PBE run on Ca4SiIBr3 (P-43m, no. 215) finished: volume = 38.5 A^3/atom
SevenNet-0 (machine-learned potential) run on Pb5CdS6 (C2/m) finished: minimum optical phonon frequency ω_min at the Γ point (imaginary modes negative) = 11.26 cm^-1
PBE+D3(BJ) run on Ga6In2Te3Se5 (P3m1, no. 156) finished: electron effective mass m* = 0.07 mₑ
PBEsol run on NaCuVO4 (Cmcm) finished: volume = 11.8 A^3/atom
r2SCAN run on chalcopyrite MgSiN2 (I-42d), +1.6% uniaxial strain along [001] finished: volume = 10.6 A^3/atom
LDA run on rutile HfO2 (P42/mnm) (remark: without LO-TO splitting) finished: highest Γ-point phonon frequency = 818 cm^-1 [experiment: HfO2 (P21/c): highest zone-centre phonon 773 cm⁻¹ (Raman scattering)]
r2SCAN run on TlCsCl3 (Fm-3m, no. 225), uniaxial strain ∥ [110]: -1% (remark: doubtful) finished: hole effective mass (harmonic mean over directions) = 0.608 mₑ
PBEsol run on WCrN2 (Pmm2, no. 25), uniaxial strain ∥ [010]: +2% finished: density of states within about 0.2 eV of the Fermi energy = 0.639 states/eV per atom, ⟨v_F⟩ = 3.351 10⁵ m/s, strain energy E_s = 6.812 meV per atom, tension-positive uniaxial stress = 11.86 GPa
MACE-MPA-0 (machine-learned potential) run on Ti2ZrPb3O9 (P-3m1, no. 164) finished: minimum optical phonon frequency ω_min at the Γ point (imaginary modes negative) = -127.8 cm^-1
revTPSS run on NbHfAl4C5 (R3m, no. 160) (remark: doubtful: it includes the strain energy of another functional's geometry) finished: ΔE_f = -0.42 eV atom⁻¹
EAM (force field) run on Ta6Ti (R-3, no. 148) finished: G_VRH = 62.57 GPa, E_Hill = 167.6 GPa, elastic modulus C11 = 269.0 GPa, elastic modulus C12 = 130.6 GPa, elastic modulus C13 = 118.5 GPa, elastic modulus C33 = 286.8 GPa
PBE+U run on CoK2F4 (Fmmm, no. 69) finished: calculated band gap E_g = 0.00 eV
PBEsol run on InMn2Sb (P-6m2, no. 187) finished: density = 7.986 g/cc, mean nearest-neighbour distance = 2.651 Å, a-axis lattice constant = 5.320 Å, unit-cell parameter c = 8.817 Å, Mn-site bond length averaged over the 10 nearest neighbours = 2.671 Å
r2SCAN run on Co2MoGe (Fm-3m, no. 225) (remark: doubtful) finished: volume = 12.7 A^3/atom
PBE run on CaIrS2O (Cmcm), at 5 GPa finished: volume = 15.7 A^3/atom
r2SCAN run on VAlO3 (R3c, no. 161) (remark: doubtful: it includes the strain energy of another functional's geometry) finished: ΔE_f = -2.91 eV atom⁻¹